Simulation summary

InS (R$\bar{3}$m, rhombohedral), strained +1.5% in shear between [11$\bar{2}$0] and [0001]
functional: r2SCAN+D3(BJ)
computed min. direct gap: 1.177 eV
experiment: unstrained InS (Pnnm): smallest direct gap = 2.45 eV (single crystal, 290 K, electroreflectance)

Bi$_{3}$InS$_{6}$ (R3m, rhombohedral), +3% isotropic strain within the (0001) plane
functional: DD-RSH-CAM+SOC
computed min. direct gap: 0.719 eV

Pb3Hf2O7 (I4/mmm)
functional: WC
computed min. direct gap: 2.017 eV

MgCN$_{2}$ (R$\bar{3}$m, rhombohedral), -1% axial strain in the [0001] direction
functional: GW (G₀W₀@r2SCAN)
computed min. direct gap: 6.688 eV

rock-salt ZnO (Fm$\bar{3}$m, cubic), +1.5% axial strain in the [001] direction
functional: r2SCAN
computed min. direct gap: 2.820 eV
experiment: unstrained ZnO (P63mc): band gap = 3.37 eV (powder, 10 K, photoluminescence)

YBiO2I2 (P4mm), +1% biaxial strain in the (001) plane
functional: rVV10
computed min. direct gap: 1.911 eV

2H-SiC, -1.5% axial strain in the [0001] direction
functional: r2SCAN
computed min. direct gap: 4.377 eV
experiment: unstrained SiC (3C, F-43m): smallest direct gap = 6.0 eV (298 K)

KLiZnTe$_{2}$ (P3m1, trigonal)
functional: r2SCAN
computed min. direct gap: 1.278 eV

Zn$_{6}$TiO$_{8}$ (Fm$\bar{3}$m, cubic)
functional: r2SCAN+D3(BJ)-ATM
computed min. direct gap: 2.143 eV

RbBrF$_{6}$ (R$\bar{3}$m, rhombohedral), -1.5% isotropic strain within the (10$\bar{1}$0) plane
functional: AM05
computed min. direct gap: 4.168 eV

BaZrAs$_{2}$O$_{8}$ (C2/m, monoclinic), in the unit cell of BaTiAs$_{2}$O$_{8}$
functional: HSE06
computed min. direct gap: 5.883 eV

TiO$_{3}$ (Cmcm, orthorhombic)
functional: rVV10
computed min. direct gap: 2.216 eV

ordered Sc$_{0.5}$Al$_{0.5}$N (P3m1, trigonal)
functional: GW (G₀W₀@HSE06)
computed min. direct gap: 4.995 eV

MgPb$_{2}$S$_{2}$Se (I4/mmm, tetragonal), at 8 gigapascals
functional: r2SCAN50
computed min. direct gap: 3.323 eV

Ba$_{2}$SrS$_{3}$ (Immm, orthorhombic)
functional: SOGGA11
computed min. direct gap: 2.941 eV

SrNiF$_{6}$ (R$\bar{3}$, rhombohedral)
functional: DD-RSH-CAM
computed min. direct gap: 8.284 eV

CuPt-ordered In$_{0.5}$Al$_{0.5}$P (R3m, rhombohedral), -1% axial strain in the [0001] direction
functional: r2SCAN
computed min. direct gap: 2.184 eV
experiment: In0.5Al0.5P (alloy, F-43m): smallest direct gap = 2.61 eV (film, 6e+17 carriers per cm³, p-type cladding layer in laser structure, photoreflectance)

LaAuS$_{2}$ (P2$_{1}$/m, monoclinic), +1.2% axial strain in the [100] direction
functional: PBEsol+D3
computed min. direct gap: 1.422 eV

chalcopyrite CuInSe$_{2}$ (I$\bar{4}$2d, tetragonal), +2.4% isotropic strain within the (110) plane
functional: HSE06
computed min. direct gap: 0.695 eV
elastic strain energy: 9.247 meV atom⁻¹
mean in-plane stress σ$_{∥}$ (positive = tensile): 2.483 GPa
experiment: unstrained CuInSe2 (chalcopyrite, I-42d): band gap = 1.0 eV (298 K)

SrCa$_{2}$SSe$_{2}$ (Immm, orthorhombic), -2.4% isotropic strain within the (001) plane
functional: DD-RSH-CAM+SOC
computed min. direct gap: 4.039 eV

Al$_{2}$CS (I$\bar{4}$2d, tetragonal)
functional: OFR2
computed min. direct gap: 1.741 eV

InGaAl4P2Sb4 (Cm)
functional: HISS+SOC
computed min. direct gap: 1.687 eV

LiCdSBr (P3m1)
functional: LDA
computed min. direct gap: 1.619 eV

InGaS2 (P21/m), +2.4% biaxial strain in the (010) plane, other dimensions held
functional: TASK
computed min. direct gap: 1.984 eV

LiHfRhGe (F-43m)
functional: HSE06
computed min. direct gap: 2.513 eV
reciprocal of the direction-averaged inverse hole effective mass: 0.512 mₑ

CsBrF$_{2}$ (Pnnm, orthorhombic), +1% isotropic strain within the (010) plane
functional: PBEsol
computed min. direct gap: 3.514 eV

Au$_{2}$ZnSiO$_{4}$ (I$\bar{4}$, tetragonal), in the unit cell of Ag$_{2}$ZnSiO$_{4}$
functional: HSEsol
remark: doubtful
computed min. direct gap: 0.731 eV

LaYV$_{2}$O$_{8}$ (I$\bar{4}$, tetragonal), -3% (100) biaxial strain, out-of-plane dimension fixed
functional: HSE06
computed min. direct gap: 4.512 eV

BaLuO6I (P312)
functional: HSE06
computed min. direct gap: 4.118 eV

RhBr$_{3}$ (C2/m, monoclinic), at 1 gigapascals
functional: HSE06+D3
computed min. direct gap: 2.693 eV

tetradymite-type Bi$_{2}$Te$_{2}$Se (R$\bar{3}$m, rhombohedral)
functional: HSE06+D3(BJ)
computed min. direct gap: 0.380 eV
experiment: band gap = 0.26 eV (tetradymite, rhombohedral, powder, 300 K, diffuse reflectance FT-IR)

Al$_{5}$PAs$_{2}$Sb$_{2}$ (Imm2, orthorhombic)
functional: r2SCAN
computed min. direct gap: 1.308 eV